Computed values

PBEsol gives strontium aluminum tantalate (P4/mmm, tetragonal) (initial space group P4/mmm, form 2) a formation energy of -3.09 eV per atom.
r2SCAN predicts that MnNiPt6 (I4/mmm, tetragonal) has a net magnetic moment of 0.79 μB per atom.
PET-OMat-S+D3(BJ) (machine-learned potential) gives Sb2SSeTe (C2/m, monoclinic) ((100)-plane biaxial strain: -1%) an energy relative to the unstrained cell of 1.120 meV/atom and a mean in-plane stress, positive in tension of -0.682 GPa.
r2SCAN predicts that cubic perovskite barium bismuthate (P = 6 GPa) (remark: doubtful: the cells may differ in a second way, such as a distortion that only some of them made, so their differences needn't come from the stated change) has a density of states within about 0.4 eV of the Fermi level of 0.131 states/eV per atom.
HSE12s predicts that Sc4FeSeS2 (P2/m, monoclinic) has a computed band gap of 0.00 eV.
r2SCAN+rVV10 predicts that Mg2Y3Sn (P-3m1, trigonal) has a density of states within about 0.2 eV of the Fermi level of 0.597 states/eV per atom.
r2SCAN gives SrNi3B (Imma, orthorhombic) a bulk modulus of 106 GPa.
HSE06 gives CoPt3 (Cmmm) a computed band gap of 0.00 eV.
r2SCAN gives Pb2MnNSb (P4/mmm, tetragonal) (same cell size and shape as Pb2CaNSb) a mean distance to the nearest neighbour of 2.673 Å and a mean distance from the Mn site to its 2 nearest neighbours of 2.387 Å.
PBEsol predicts that KLiSn4Cl10 (I422, tetragonal) has a volume of 25.2 Å³ per atom.
PBEsol gives Sr3Zn2Sn2 (Immm, orthorhombic) ((001)-plane biaxial strain: -1.5%) a volume of 29.4 Å³ per atom.
SevenNet-0 (machine-learned potential) predicts that SrZrSbPO8 (Cm, monoclinic) has a formation energy of -2.44 eV per atom.
r2SCAN+D3(BJ) predicts that C5H10N2Te2 (C2/c, monoclinic) has a computed band gap of 1.55 eV.
HSEsol predicts that Cs3MoO3H3 (R3, rhombohedral) has a computed smallest direct gap of 4.046 eV.
r2SCAN gives MgCdSSe (R3m, rhombohedral) a hole mass (harmonic mean over directions) of 0.481 m_e.
r2SCAN+rVV10 predicts that B2S2O9 (C2, monoclinic) ((001)-plane biaxial strain: +0.5%) has a mean electron effective mass of 0.61 electron masses.
r2SCAN gives Rb2LaInO4 (P2/m) (on the lattice of Rb2LaYO4) a computed smallest direct gap of 2.470 eV.
PBEsol predicts that NiAg (Pmma) (remark: without LO-TO splitting) has a highest zone-center phonon frequency of 232 cm⁻¹.
DD-r2SCANH gives nitrogen (Immm, orthorhombic) (P = 6 GPa) a computed band gap of 12.01 eV. In the lab, N2 (Pa-3) shows an optical gap of 8.5 eV (film, 6 K, VUV absorption).
r2SCAN gives AuAl (P2_1/m, monoclinic) (+1.5% strain along [001], no Poisson relaxation) a density of states within about 0.2 eV of the Fermi level of 0.225 states/eV per atom.
HSE06+D3 gives C14H10Br2 (P2_1/c, monoclinic) a volume of 11.5 Å³ per atom. Measurements on C14H10Br2 (P21/c) find a volume of 11.83 Å³/atom (293 K, diffraction).
PET-OMat-S (machine-learned potential) predicts that SnSi2 (Pmna, orthorhombic) has a volume of 24.5 Å³ per atom.
HSE06+D3(BJ) predicts that Ti2V2SSe7 (P3m1, trigonal) has a largest spin moment on one atom of 1.306 μB.
SevenNet-l3i5 (machine-learned potential) predicts that Li2AuSb (F-43m, cubic) (uniaxially strained by +1.5% along [110]) has an energy relative to the unstrained cell of 0.170 meV/atom and a uniaxial stress, positive in tension of 0.201 GPa.